Computed values

Crystal & Space group & Case & Method & Theoretical electronic band gap [eV] & observed \\
\hline
ZnIn$_4$As$_4$S & R3m, rhombohedral & with the lattice vectors of ZnIn$_4$P$_4$S & HSE & 0.83 & - \\
ZrIrLiAl & F$\bar{4}$3m, cubic & - & HSE & 0.00 & - \\
IrSn & Pnma, orthorhombic & with the lattice vectors of IrGe & HISS & 0.00 & - \\
yttrium oxytelluride & P$\bar{3}$m1, trigonal & - & DD-PBE0 & 1.61 & - \\
Sr$_2$CuInO$_3$S & P4/nmm, tetragonal & (001) plane strained biaxially by +1.6% & DSH & 2.95 & unstrained Sr2CuInO3S (P4/nmm): band gap 2.29 eV (powder, diffuse reflectance) \\
LuBiO4 & P2/c & - & r²SCAN0 & 3.05 & - \\
La$_3$Y$_3$InGa$_2$Ge$_3$ & C2, monoclinic & (001) plane strained biaxially by -1.5% & HISS & 0.00 & - \\
Ge2SSe2Te & P3m1 & on the lattice of Zr2SSe2Te & HISS+SOC & 0.00 & - \\
SrFeCoSi2 & I-4m2 & +1.5% biaxial strain in the (001) plane & GGA-PBEsol & 0.00 & - \\
BaSrLu2Se6 & Cm & - & HSE & 2.82 & - \\
SnGe & Pmma, orthorhombic & under 6 GPa & LAK & 0.00 & - \\
SiGeO$_4$ & P1, triclinic & under 6 GPa & WC & 4.52 & - \\
Sc$_5$AlN$_6$ & P2/m, monoclinic & - & HSE & 1.17 & - \\
InAl$_4$Sb$_5$ & Imm2, orthorhombic & (001) plane strained biaxially by +1.5% & GGA-PBEsol & 0.91 & - \\
NbWS$_3$Te & P3m1, trigonal & - & HSE06+D3(BJ) & 0.00 & - \\
Al$_4$NP$_2$As & Pmm2, orthorhombic & - & GGA-PBEsol & 0.78 & - \\
2H-silicon & - & - & GGA-PBEsol & 0.29 & band gap 1.2 eV (4-layer polytype, optical transmission) \\
CsAgCaH$_4$ & I4mm, tetragonal & - & HSE & 2.38 & - \\
Y$_3$AlN & Pm$\bar{3}$m, cubic & (111) plane strained biaxially by +1.6% & BLYP & 0.00 & - \\
Au$_2$HgSiS$_2$Se$_2$ & Fmm2, orthorhombic & - & HISS+SOC & 0.84 & - \\
Pb$_2$IrO$_3$ & Immm, orthorhombic & - & HSEsol & 0.00 & - \\
Rb2CaCd2Te4 & C2/m & on the lattice of Cs2CaCd2Te4 & SOGGA11 & 1.98 & - \\
ZnHfO$_3$ & R3c, rhombohedral & under uniaxial strain of +1.5% in the [1$\bar{1}$00] direction & HSE & 5.30 & - \\
Pb$_2$SnSiAs$_4$ & I$\bar{4}$, tetragonal & with the lattice vectors of Cd$_2$SnSiAs$_4$ & HSE & 0.00 & - \\
Mn$_2$NiPt$_9$ & P$\bar{3}$m1, trigonal & (0001) plane strained biaxially by +1.6% & HSE & 0.00 & - \\
BSi2P & I-42d & at 4 GPa & DD-r²SCANH & 0.94 & - \\
Y4Sc & I4/m & - & GGA-PBEsol & 0.00 & - \\
La$_2$Pd$_2$PSbO$_2$ & P4mm, tetragonal & with the lattice vectors of La$_2$Pd$_2$PAsO$_2$ & GGA-PBEsol & 0.00 & - \\
HfNbSi$_2$CGe$_3$ & Cm, monoclinic & - & HSE & 0.00 & - \\
Cs$_2$SnPbSb$_2$ & Pm, monoclinic & - & GGA-PBEsol & 0.38 & - \\
Hf$_2$MoSiC$_4$ & P3m1, trigonal & under uniaxial strain of +1.5% in the [1$\bar{1}$00] direction & r²SCAN-L & 0.00 & - \\
AsP$_7$S$_{12}$ & P1, triclinic & - & HSE06+D3(BJ) & 3.09 & - \\